DFT results

NbTaAl6 in C2/m, +2% biaxial strain in the (001) plane, other dimensions held by PET-OMat-S (machine-learned potential) => E$_{strained}$ − E$_{unstrained}$ 11.72 meV atom⁻¹, avg. in-plane stress (+ = tension) 5.573 GPa
InGaP2 in P-4m2, on the lattice of InGaAs2 by GGA-PBEsol (remark: without LO-TO splitting) => highest optical phonon frequency at Γ 292 cm⁻¹ [experiment: unstrained InGaP2 (alloy, F-43m): highest zone-centre phonon 372 cm⁻¹ (infrared transmission)]
elemental selenium (Se) in P3$_1$21, uniaxial [11-20] strain of +2%, laterally clamped by LDA => E$_{strained}$ − E$_{unstrained}$ 1.202 meV atom⁻¹, uniaxial stress (tension positive) 0.940 GPa
Bi3GaO6 in R3 by r²SCAN (remark: doubtful: it includes the strain energy of another functional's geometry) => heat of formation -1.41 eV per atom
ordered Sn$_{0.5}$Ge$_{0.5}$Te in R-3m, biaxially strained by +1.2% in the (0001) plane by LDA (remark: without LO-TO splitting) => highest optical phonon frequency at Γ 144 cm⁻¹
ZrSi5Ge6 in C2 by GGA-PBE (remark: doubtful: it includes the strain energy of another functional's geometry) => heat of formation 0.18 eV per atom
B2 nickel monoaluminide, under biaxial strain of +1.5% in the (001) plane, other dimensions fixed by GGA-PBEsol => density of states within about 0.2 eV of the Fermi energy 0.423 states/eV per atom, average electron speed at the Fermi level 7.282 10⁵ m/s, E$_{strained}$ − E$_{unstrained}$ 5.532 meV atom⁻¹, avg. in-plane stress (+ = tension) 5.047 GPa
ZrGeSiN4 in #6 by GGA-PBE => calculated density 4.373 g cm⁻³, mean NN distance 1.824 angstrom, lattice parameter a 8.127 angstrom, b lattice parameter 3.149 angstrom, lattice constant c 8.214 angstrom, β (conventional cell) 116.4 degrees
CoNi$_4$Si$_{10}$ in R-3m, +1.5% [0001] uniaxial strain by GGA-PBE => mean strain normal to the load axis -0.365 %
FeZnSSe in Cm, under biaxial strain of +2.4% in the (001) plane, other dimensions fixed by CHGNet 0.3.0 (machine-learned potential) => E$_{strained}$ − E$_{unstrained}$ 6.250 meV atom⁻¹, avg. in-plane stress (+ = tension) 2.006 GPa
VNiSi in P-62m by GGA-PBE (remark: not the ground state) => calculated density 6.194 g cm⁻³, mean NN distance 2.361 angstrom, lattice parameter a 5.969 angstrom, lattice constant c 3.590 angstrom, average of the 4 shortest interatomic distances from the Ni site 2.307 angstrom
TiSn2S4Se2 in P-3m1 by PET-MAD-S 1.6+D3(BJ) (machine-learned potential) (remark: without LO-TO splitting) => highest optical phonon frequency at Γ 352 cm⁻¹